First-principles data

compound, symmetry, case, method, result, measured
Ag2CdGeTe4, "I-42m, tetragonal", -, r²SCAN, enthalpy of formation -0.21 eV/atom, -
FeB-type ZrGe(0 0 1) slab, -, -, r²SCAN, surface energy per unit area 1.41 J/m2, -
Nb4GaGeC2, "P-6m2, hexagonal", -, linear response in r²SCAN, electron-phonon coupling constant λ 0.41, -
Zn2SnGeP4, I-4, (114) surface, r²SCAN, surface energy per unit area 0.95 J/m2, -
MgGaF5 (magnesium gallium fluoride), "C2221, orthorhombic", -, "r²SCAN0, of the electrons alone, at long wavelengths", birefringence magnitude 0.018; refractive index 1.426, -
Y3GaO6 (yttrium gallium oxide), "R-3, rhombohedral", -, HSE, calculated band gap 5.84 eV, "Y3GaO6 (Cmc21): band gap = 5.49 eV (powder, UV-visible absorption)"
NaCu4S4 (sodium copper sulfide), "P-3m1, trigonal", -, anisotropic Eliashberg theory in r²SCAN, "anisotropic Eliashberg T_c (r2SCAN, with any spin-orbit correction) 0.0 K", -
CdSbAs, "R3m, rhombohedral", -, r²SCAN+rVV10, enthalpy of formation 0.10 eV/atom, -